Simulation summary

AuSe in I4/m, #87 by SCAN → density of states within about 0.2 eV of the Fermi level 0.264 states/eV per atom
ScNi<sub>3</sub>Si<sub>2</sub> in P6/mmm, #191 by MACE-MPA-0 (machine-learned potential) → bulk modulus 145 GPa
PtAl<sub>3</sub> in P6<sub>3</sub>/mmc, #194 by r2SCAN meta-GGA → volume 16 Å³/atom
MnS6F2 in C2/m, -3.6% biaxial strain in the (010) plane, other dimensions held by OFR2 → largest spin moment on one atom 4.465 μB
KZnCoH6 in P312, at 5 GPa by SCAN0 → computed band gap 4.1 eV
MnRh<sub>5</sub>Co<sub>2</sub> in I4/mmm, #139 by r2SCAN meta-GGA (remark: doubtful) → energy of formation -0.1 eV/atom
Cu<sub>4</sub>NpO<sub>5</sub> in I4/m, #87 by PBEsol+SOC → largest spin moment on one atom 1.667 μB, largest orbital moment on one atom, in size 1.179 μB
UPdSb2 in P4/nmm, +2% biaxial strain in the (001) plane by r2SCAN meta-GGA → net moment 0.0 μB/atom
YTaO<sub>4</sub> in P2<sub>1</sub>, #4 by r2SCAN meta-GGA → volume 12 Å³/atom; vs measured: YTaO4 (P2/c): volume = 12.21 Å³/atom (diffraction)
CsCaBiBr<sub>6</sub> in P-31c, #163 by WC (remark: doubtful: it includes the strain energy of another functional's geometry) → energy of formation -1.7 eV/atom
Mg<sub>3</sub>Y<sub>4</sub>Ag in P4/mmm, #123, -0.5% isotropic strain within the (110) plane by r2SCAN meta-GGA → volume 26 Å³/atom
BaSrAl4Ge4 in Cmmm, +4.5% shear strain between [100] and [001] by MS1 → density of states within about 0.2 eV of the Fermi level 0.191 states/eV per atom
BaSeP<sub>2</sub>O<sub>8</sub> in C2/m, #12, biaxially strained by -4.5% in the (001) plane, cell otherwise fixed by MACE-MPA-0 (machine-learned potential) → energy relative to the unstrained cell 33.33 meV/atom, mean in-plane stress, positive in tension -8.827 GPa
Pb<sub>4</sub>N<sub>2</sub>Se in Cmcm, #63 by PET-OMat-S (machine-learned potential) → energy of formation 0.3 eV/atom
Ti<sub>2</sub>TaV<sub>3</sub>C<sub>4</sub> in P-3m1, #164 by MACE-MPA-0 (machine-learned potential) (remark: doubtful: the cell is unstable against strain in DFT) → elastic constant C11 355.1 GPa, elastic constant C12 96.38 GPa, elastic constant C13 83.10 GPa, elastic constant C33 382.6 GPa, elastic constant C44 -248.4 GPa
FePtNi<sub>2</sub> in P4/mmm, #123 by DFT-LDA (remark: doubtful) → mean Fermi velocity 2.684 10⁵ m/s
Hg2SiSe4 in I-42m, on the lattice of Hg2SiS4 by HSE06 hybrid DFT → mean distance to the nearest neighbour 2.357 Å, mean distance from the Se site to its first shell of neighbours 2.257 Å
LiIrSn<sub>2</sub>O<sub>6</sub> in R3, #146 by HSE06 hybrid DFT → lowest optical phonon at the zone centre (negative if imaginary) 152.3 cm⁻¹
Co5CuAl4 in P4/mmm by DFT-LDA (remark: doubtful: it includes the strain energy of another functional's geometry) → energy of formation -0.5 eV/atom
PdSb in Cmcm by DFT-LDA → density of states within about 0.4 eV of the Fermi level 0.463 states/eV per atom
In3AuAl3Ge2 in P-62m, -1.2% biaxial strain in the (10-10) plane by rev-vdW-DF2 → computed band gap 0.0 eV
Pt<sub>3</sub>Pd<sub>2</sub>In in Fddd, #70, under an applied pressure of 2.5 GPa by GGA-PBEsol → density of states within about 0.4 eV of the Fermi level 0.820 states/eV per atom
SnTiO<sub>3</sub> in R-3c, #167 by SevenNet-l3i5 (machine-learned potential) → volume 12 Å³/atom
Mn<sub>2</sub>CoPd<sub>9</sub> in I4/mmm, #139, I4/mmm site ordering, fraction of unlike pairs = 67% by SevenNet-0 (machine-learned potential) → bulk modulus 118 GPa
In<sub>3</sub>BiTe<sub>4</sub> in I4/mmm, #139 by TM (remark: doubtful: it includes the strain energy of another functional's geometry) → energy of formation -0.2 eV/atom
Cd<sub>3</sub>S<sub>2</sub>Te in Cm, #8, P1 ordering by B1WC (remark: doubtful: it includes the strain energy of another functional's geometry) → energy relative to the Imm2 order 11.22 meV/atom
SmCoSi in P4/nmm, at 6 GPa by GGA-PBEsol → density of states within about 0.2 eV of the Fermi level 2.932 states/eV per atom, spin polarisation near the Fermi level 76.76 %, largest spin moment on one atom 5.450 μB
ordered NbMo<sub>0.5</sub>W<sub>0.5</sub>S<sub>3</sub>Se in P1, #1, -1% isotropic strain within the (001) plane by r2SCAN+D3(BJ) → density of states within about 0.4 eV of the Fermi level 0.419 states/eV per atom, energy relative to the unstrained cell 1.824 meV/atom, mean in-plane stress, positive in tension -1.415 GPa
AgCd2AlSe4 in Cm by HSEsol → computed smallest direct gap 1.112 eV
ordered Zr<sub>1.5</sub>Ti<sub>0.5</sub>TaGe<sub>2</sub> in Amm2, #38 by PET-MAD-S 1.6 (machine-learned potential) → volume 18 Å³/atom
ZrCdAl<sub>2</sub> in P4/mmm, #123 by MACE-MPA-0 (machine-learned potential) → elastic constant C44 70.36 GPa, Poisson's ratio (Hill average) 0.242, longitudinal speed of sound in a polycrystal 5.530 km/s, transverse speed of sound in a polycrystal 3.227 km/s, elastic Debye temperature 402.9 K
VTi<sub>2</sub>S<sub>2</sub>Se<sub>4</sub> in P3m1, #156 by r2SCAN+D3(BJ) → density of states within about 0.2 eV of the Fermi level 0.125 states/eV per atom, spin polarisation near the Fermi level 50.53 %, largest spin moment on one atom 1.191 μB